tetragonal Mn4NiTa5 (P4/mmm, no. 123) by MACE-MPA-0 (machine-learned potential) -> volume 14.3 Å³/atom
Ca2Pb3O8 (C2/m) by HSE06 -> theoretical smallest direct gap 2.729 eV
rhombohedral CGaNb2 (R-3m, no. 166) by HSE12s -> elastic Debye temperature 440.0 K
tetragonal Al3Co4Nb (I4/mmm, no. 139) by PBEsol+DMFT -> largest lasting moment of a d shell in the paramagnet 0.339 μB, largest instantaneous moment of a d shell 1.699 μB, mass enhancement of the quasiparticles 1.643
rhombohedral ordered AlP0.25Sb0.75 (R3m, no. 160) by BLYP -> energy of formation -0.49 eV/atom
ordered TiS0.5Se1.5, atomically thin sheet by PBEsol -> work function 5.38 eV
UCuGa (P-62m) by r2SCAN (remark: doubtful) -> bulk modulus 88 GPa
cubic Br6CaPbRb2 (Fm-3m, no. 225) by r2SCAN -> volume 39.2 Å³/atom
Mo3SSe5 (Cm) by HSE06+D3(BJ) -> theoretical smallest direct gap 1.934 eV
trigonal In2Ni2Pd (P3m1, no. 156) by PBEsol -> lowest optical phonon at the zone centre (negative if imaginary) 68.04 cm⁻¹
cubic SnU (Pm-3m, no. 221) by LDA (remark: doubtful: it includes the strain energy of another functional's geometry) -> energy relative to the P4/mmm structure 228.5 meV/atom
monoclinic CLa2NNi4Sb2 (C2/m, no. 12), -0.75% uniaxial strain along [010] by PBEsol -> density of states within about 0.2 eV of the Fermi level 0.742 states/eV per atom, energy relative to the unstrained cell 0.276 meV/atom, uniaxial stress, positive in tension -0.771 GPa
cubic FeIr7 (Fm-3m, no. 225) by MACE-MPA-0 (machine-learned potential) (remark: not the ground state; without LO-TO splitting) -> top optical phonon 194 cm-1
monoclinic ordered Hf0.25Ti0.75O2 (Cm, no. 8), +2% biaxial strain in the (001) plane by r2SCAN -> longest distance from O to its first shell of neighbours 2.131 Å, strain normal to the (001) plane -1.778 %
monoclinic C4H12AuN2O6 (C2/c, no. 15) by HSE06+D3(BJ) -> theoretical band gap 0.00 eV
rhombohedral ordered Cd0.6Mg0.4Te (R3m, no. 160) by WC -> mean electron mass 0.10 m_e
delafossite CuO2Sc (R-3m, no. 166) by SevenNet-l3i5 (machine-learned potential) -> volume 13.0 Å³/atom; vs lab value: volume = 12.75 Å³/atom (diffraction)
monoclinic BrI2Na3 (Cm, no. 8), Cm order with 50% unlike pairs by PET-OMat-S (machine-learned potential) -> energy relative to the Imm2 order 1.677 meV/atom
tetragonal Hf5MoRu4 (P4/mmm, no. 123) by r2SCAN -> lattice constant a 3.234 Å, lattice constant c 16.37 Å, density 13.51 g/cm³, mean distance to the nearest neighbour 2.800 Å
orthorhombic Al2DyIr (Cmcm, no. 63) by MACE-MPA-0 (machine-learned potential) (remark: not the ground state) -> bulk modulus 95 GPa
CsZnP (P-6m2), -2.4% uniaxial strain along [1-100] by PET-OMAD-S (machine-learned potential) -> energy relative to the unstrained cell 4.422 meV/atom, uniaxial stress, positive in tension -2.174 GPa
rhombohedral AgINi2O6 (R3, no. 146), -1% biaxial strain in the (0001) plane by HISS (remark: not the ground state) -> net moment 0.40 μB/atom
monoclinic Cu2Ti2VZr3 (C2, no. 5) by r2SCAN -> net moment 0.19 μB/atom
cubic PoY (Fm-3m, no. 225) by HSE06 -> density of states within about 0.2 eV of the Fermi level 0.517 states/eV per atom, mean Fermi velocity 9.055 10⁵ m/s
rhombohedral As3B4GaP2 (R3m, no. 160) by HSE06 (remark: doubtful: it includes the strain energy of another functional's geometry) -> energy of formation -0.13 eV/atom
trigonal Al2Co8TiW (P3m1, no. 156) by LDA -> theoretical band gap 0.00 eV
monoclinic ordered Al0.5Ga0.5SbO4 (Cm, no. 8) by PBEsol -> energy of formation -1.77 eV/atom
orthorhombic NiPt2 (Cmcm, no. 63), on the lattice of Ir2Ni by PBEsol -> net moment 0.38 μB/atom
SnCl3Br (Pmn21), at 1 GPa by r2SCAN -> theoretical band gap 3.37 eV
orthorhombic F3PS (Pmn2_1, no. 31), at 4 GPa by rev-vdW-DF2 -> volume 15.0 Å³/atom
ZrS (P4/nmm), -1.5% biaxial strain in the (110) plane by r2SCAN -> strain normal to the (110) plane 0.500 %
Mn4Pt5 (I4/mmm) by HSE03 (remark: not the ground state) -> density of states within about 0.2 eV of the Fermi level 0.283 states/eV per atom, spin polarisation near the Fermi level -8.74 %, largest spin moment on one atom 4.287 μB